DFT results

According to r²SCAN, trigonal Li$_{2}$SrO$_{2}$ in P$\bar{3}$m1, trigonal has a volume of 12.0 Å^3/atom.
At the r²SCAN level, Cu2SnO4 in C2/m (on the lattice of Cd2SnO4) shows a near-Fermi-level density of states (DOS, window half-width ≈ 0.2 eV) of 0.819 states/eV per atom.
According to r²SCAN, orthorhombic AlGaNAs in Pmm2, orthorhombic has a near-Fermi-level density of states (DOS, window half-width ≈ 0.4 eV) of 0.110 states/eV per atom.
At the MS-PBEl level, cubic Cs$_{2}$KTiF$_{6}$ in Fm$\bar{3}$m, cubic (-2.25% equibiaxial strain in (111), other strain components zero) shows a spin polarization around the Fermi energy of 100 % and a largest local magnetic moment (spin contribution) of 0.917 μ_B.
At the PET-OMAD-S (machine-learned potential) level, NaCl-type InAs (remark: without LO-TO splitting) shows a maximum zone-center phonon frequency (no LO-TO splitting) of 125 1/cm. When InAs (F-43m) is measured, the highest zone-centre phonon is 217 cm⁻¹ (at room temperature, by Raman scattering).
According to HSE06, tetragonal ScAgCu$_{2}$F$_{8}$ in I$\bar{4}$, tetragonal (+1.2% equibiaxial strain in (001)) has a lattice strain Δd/d$_{0}$ of the (001) planes of -1.837 %.
According to HISS, cubic Ba$_{2}$IrO$_{6}$ in Fm$\bar{3}$m, cubic (+1.5% equibiaxial strain in (110)) has a calculated E$_{gap}$ of 0.00 eV.
At the PBEsol level, tetragonal FeCo$_{3}$ in P4/mmm, tetragonal (remark: not the ground state) shows a volume of 10.3 Å^3/atom.
At the LDA level, cubic ZrIn$_{6}$ in Fm$\bar{3}$m, cubic shows a volume of 23.8 Å^3/atom.
At the HSE06 level, Au3CoSn3 in R-3 shows a near-Fermi-level density of states (DOS, window half-width ≈ 0.4 eV) of 0.328 states/eV per atom, a spin polarization around the Fermi energy of -4.50 % and a largest local magnetic moment (spin contribution) of 2.030 μ_B.
At the r2SCAN+D3(BJ) level, monoclinic ZrTi$_{2}$S$_{3}$Se$_{3}$ in Cm, monoclinic shows a mean distance d$_{avg}$ of the 6 nearest atoms from the Ti site of 2.491 Å.
At the HSE06 level, BaCaSc4O8 in F-43m shows a calculated smallest direct gap of 5.620 eV.
According to PBEsol, trigonal Ti$_{6}$Al$_{2}$O in P$\bar{3}$m1, trigonal has a wavenumber of the lowest-lying optical phonon at the Brillouin zone centre (negative if imaginary) of 82.19 1/cm, a reflectivity R(λ = 589 nm) of 55.38 %, an optical constant n at 589 nm of 3.052, an Im(ñ) at 589 nm of 3.307, an optical constant n at 193 nm of 1.565 and an Im(ñ) at 193 nm of 1.904.
At the r²SCAN level, rhombohedral LaLuSbBi in R3m, rhombohedral shows a near-Fermi-level density of states (DOS, window half-width ≈ 0.2 eV) of 0.112 states/eV per atom.
According to revTPSS, monoclinic In$_{3}$GaP$_{3}$Sb in Cm, monoclinic (remark: doubtful: it includes the strain energy of another functional's geometry) has an enthalpy of formation of -0.10 eV atom⁻¹.
According to PBEsol+U, anatase TiO$_{2}$ (remark: doubtful: it includes the strain energy of another functional's geometry) has an energy difference ΔE with respect to the Pbcn phase of -8.92 meV atom⁻¹.
According to PBEsol, orthorhombic Bi$_{2}$O$_{2}$S in Pnnm, orthorhombic has a volume of 17.4 Å^3/atom.
At the HSE06 level, γ-MnS in P63mc (at 2 GPa) (remark: not the ground state) shows a net magnetization of 2.50 μ_B/atom.
At the LDA level, hexagonal Nb$_{4}$GaC$_{2}$P in P$\bar{6}$m2, hexagonal (at p = 4.5 GPa) shows a near-Fermi-level density of states (DOS, window half-width ≈ 0.2 eV) of 0.370 states/eV per atom.
At the PBEsol level, monoclinic Si$_{5}$Se$_{7}$ in C2/m, monoclinic shows an avg. 1NN shell distance (Si site) of 2.707 Å.
At the HSE06 level, NaLa2TaO6 in P21/c (-1.5% biaxial strain in the (001) plane) shows a volume of 13.7 Å^3/atom.
At the SevenNet-l3i5 (machine-learned potential) level, monoclinic Sr$_{2}$Cu$_{2}$ZrSe$_{5}$ in C2/m, monoclinic shows an isotropic shear modulus μ (Hill approximation) of 20.13 GPa, an isotropic Young's modulus in the Voigt–Reuss–Hill (VRH) scheme of 52.86 GPa, a Poisson's ratio (Hill) of 0.313, a polycrystalline longitudinal sound velocity of 3.673 km/s, an isotropic aggregate V$_{S}$ of 1.917 km/s and a θ$_{D}$ from elastic constants of 221.7 K.
At the optPBE-vdW level, zinc-blende VS (remark: doubtful: it includes the strain energy of another functional's geometry) shows an enthalpy of formation of -0.72 eV atom⁻¹. Experiment gives VS (phase not stated) a formation enthalpy of -45 kcal/mol (298 K).
At the MACE-MPA-0 (machine-learned potential) level, monoclinic RuAg$_{2}$CuO$_{4}$ in P2/m, monoclinic shows a wavenumber of the lowest-lying optical phonon at the Brillouin zone centre (negative if imaginary) of 74.67 1/cm.